Compound  Space group  Theory  Cell volume per atom [Å3/atom]  experimental value
Cd4Se3S  P-43m  DFT-LDA  27  -
Si₄GeC₃  P-43m  DFT (PBE)  13  -
GaAs  R-3m  PET-OMAD-S (machine-learned potential)  23  GaAs (F-43m): volume 22.59 Å³/atom (diffraction)
CoAl  Pmmn  MACE-MPA-0 (machine-learned potential)  12  -
ordered Sc₀.₈In₀.₂N  I4/mmm  DFT (r2SCAN)  12  -
ThAlPt₂  Cmcm  DFT (PBEsol)  20  -
ordered Sn₀.₅Ge₀.₂₅Si₀.₂₅O₂  C2  DFT (PBEsol)  16  -
MnFe2Ni3  Pmmm  PET-OMat-S (machine-learned potential)  11  -
E-phase TiNiSi  -  DFT (PBE)  13  volume 13.19 Å³/atom (diffraction)
Y₂AlSnSi₂  P-1  MACE-MPA-0 (machine-learned potential)  21  -
rock-salt LaAs  Fm-3m  PBE+D3(BJ)  29  volume 29.09 Å³/atom (diffraction)
Mg4Zn2CdO7  C2/m  DFT (r2SCAN)  10  -
B3 MgO  -  RPBE  13  MgO (Fm-3m): volume 9.35 Å³/atom (300 K, diffraction)
PtIr₂PdGe₂Si₂  Pm  MACE-MPA-0 (machine-learned potential)  15  -
MnS₂  Pa-3  DFT (PBEsol)  13  -
ordered Hf₀.₅Zr₀.₅O₂  Pmmn  DFT (PBE)  11  -
B1 HfN  -  DFT-LDA  11  volume 11.53 Å³/atom (diffraction)
Ga₆P₅As  C2  DFT (PBE)  21  -
Fe2NiPt5  I4/mmm  DFT (PBEsol)  14  -
ordered GaP₀.₇₅As₀.₂₅  Cm  DFT (PBE)  22  -
hcp Pt  -  PET-OMat-S (machine-learned potential)  16  Pt (Fm-3m): volume 15.08 Å³/atom (diffraction)
Rh₂SbSe₈  P-1  DFT (PBE)  23  -
TaZr3Si4  Pm  DFT-LDA  16  -
TlAlPAs  P3m1  DFT (r2SCAN)  25  -